[r²SCAN+rVV10] W₂V₂S₅Se₃ [P3m1, No. 156]: average DOS within approximately ±0.4 eV of the Fermi level = 0.165 states/eV per atom, spin polarization ratio near the Fermi energy = -44.32 %, largest atomic spin magnetic moment = 1.023 μB
[GGA-PBEsol] Nb₃MoRu₂, (010) surface slab, approximately 13 Å thick, {110} in cubic notation, with iridium replacing the outermost ruthenium: vacuum work function = 4.5 eV
[GGA-PBEsol] CaPdSeO₆ [P312, No. 149], neutral hydrogen interstitial defect (Hᵢ), 27-atom host supercell: net spin magnetic moment per cell = 1 μB, largest atomic spin magnetic moment = 0.515 μB
[optPBE-vdW] Ca₂AgCu₄As₃ [C222, No. 21], silicon at the arsenic position (SiAs) (4-fold site), 1 in every 9 substituted: average DOS within approximately ±0.4 eV of the Fermi level = 0.311 states/eV per atom
[optPBE-vdW] Cs₂MoBr₆ [Fm-3m, No. 225], indium at the molybdenum position (InMo), 1 in every 4 substituted: average DOS within approximately ±0.4 eV of the Fermi level = 0.349 states/eV per atom, spin polarization ratio near the Fermi energy = 95.02 %, net spin magnetic moment per cell = 5.001 μB, largest atomic spin magnetic moment = 1.419 μB
[GGA-PBEsol] Nb₂Rh₃Ni₃ [Pmmm, No. 47], neutral nickel antisite on the rhodium site (NiRh) (site 1 of 3), 32-atom host supercell, chemical potentials taken from the elemental phases: defect formation enthalpy ΔH_f = 0.4 eV
[SevenNet-l3i5 (machine-learned potential)] La₄Y₄Bi₃Sb [I4mm, No. 107]: mean atomic volume = 32 Å3/atom
[HSE06 hybrid DFT] Sc₂MgS₄ thiospinel: theoretical E_gap = 2.6 eV; vs measured: band gap 3.0 eV (powder, 300 K, optical)